DFT results

1. Be2SnSiP4 [I-4], +1% biaxial strain in the (001) plane: PBEsol lowest optical phonon at the zone centre (negative if imaginary) 128.7 cm⁻¹
2. hexagonal diamond Si [P63/mmc], -2% biaxial strain in the (11-20) plane: QSGW calculated smallest direct gap 1.560 eV; vs lab value: unstrained Si (Fd-3m): smallest direct gap = 3.48 eV
3. rhombohedral barium bismuth oxide, ε = +1.6% along [0001], all other strain components zero: r2SCAN energy relative to the unstrained cell 2.236 meV/atom, uniaxial stress, positive in tension 2.670 GPa
4. CrGa₂Se₄ [P-3m1]: r²SCAN+rVV10 calculated band gap 0.00 eV
5. ScNi2In [Fm-3m]: r2SCAN volume 15.0 Å³ per atom
6. MgIn₂SnN₄ [I-42m], cell parameters taken from MgGa₂SnN₄: PBEsol (remark: doubtful) mean electronic relative permittivity 6.853, long-wavelength refractive index (mean over directions) 2.618
7. CrB-type NbB [Cmcm], +4.5% biaxial strain in the (010) plane: OFR2 volume 12.1 Å³ per atom; vs lab value: unstrained NbB (Cmcm): volume = 11.39 Å³/atom (diffraction)
8. SiSn [Pmma], under an applied pressure of 4 GPa: r²SCAN0 volume 25.2 Å³ per atom
9. VRuFe₄ [F-43m]: WC (remark: doubtful) magnetic moment 1.24 μB per atom
10. Cu₂SiS₃ [Imm2]: MS0 electron effective mass 0.41 electron masses
11. dibarium pyrophosphate [C2/m]: r2SCAN formation energy -2.91 eV per atom
12. LaAuO2 [R-3m], +0.5% biaxial strain in the (0001) plane: N12 (remark: without LO-TO splitting) highest zone-center phonon 624 cm⁻¹
13. L11 PdAg: MS-B86bl volume 16.0 Å³ per atom
14. GaPOS₃ [P1], ε = +2.4% along [001], all other strain components zero: r2SCAN mean distance to the nearest neighbour 1.857 Å, shortest distance from S to its first shell of neighbours 2.044 Å, longest distance from S to its first shell of neighbours 2.293 Å
15. Ca₄Au₄BiSb₃ [P-43m], cell parameters taken from Sr₄Au₄BiSb₃: HSE06 density of states within about 0.4 eV of the Fermi level 0.058 states/eV per atom
16. Cu3Au-type MnNi₃, biaxial ε_∥ = -1.6%, (001) plane: HSE06 calculated band gap 0.00 eV; vs lab value: unstrained MnNi3 (ordered fcc, Pm-3m): band gap = 0 eV (metallic, no gap)
17. titanium(IV) selenide [P6₃mc], biaxial ε_∥ = +1.6%, (0001) plane: HSE06+D3(BJ) volume 21.1 Å³ per atom; vs lab value: unstrained TiSe2 (P-3m1): volume = 21.80 Å³/atom (diffraction)
18. NbOClBr₂ [C2], ε = -2.4% along [100], all other strain components zero: r²SCAN+D3(BJ) (remark: without LO-TO splitting) highest zone-center phonon 650 cm⁻¹
19. CsNaMoCl₆ [P312], biaxial ε_∥ = -2.4%, (0001) plane: TASK largest spin moment on one atom 1.852 μB
20. Hf₃ZrC [Pm-3m]: MACE-MPA-0 (machine-learned potential) shear modulus (Hill average) 55.24 GPa, Young's modulus (Hill average) 143.9 GPa, elastic constant C11 193.3 GPa, elastic constant C12 85.42 GPa, elastic constant C44 56.12 GPa, Poisson's ratio (Hill average) 0.302
21. LiTiRhSi [F-43m]: TASK hole mass (harmonic mean over directions) 0.874 m_e
22. Ta₂NbOs₃Rh₆ [C2/m]: LAK density of states within about 0.4 eV of the Fermi level 0.636 states/eV per atom
23. In₂GaAlSb₂AsP [Cm]: SevenNet-l3i5 (machine-learned potential) shear modulus (Hill average) 22.38 GPa, Young's modulus (Hill average) 58.14 GPa, highest zone-centre vibration of the computed cell 332.3 cm⁻¹, energy of mixing from In2GaAlAs3P and In2GaAlSb3P in the Cm structure -1.153 meV/atom, Poisson's ratio (Hill average) 0.299, Vickers hardness (empirical estimate) 3.379 GPa
24. Ta₂MoSi₆ [C222]: PET-OMat-S (machine-learned potential) shear modulus (Hill average) 134.3 GPa, Young's modulus (Hill average) 326.4 GPa, Poisson's ratio (Hill average) 0.215, longitudinal speed of sound in a polycrystal 6.764 km/s, transverse speed of sound in a polycrystal 4.077 km/s, elastic Debye temperature 552.9 K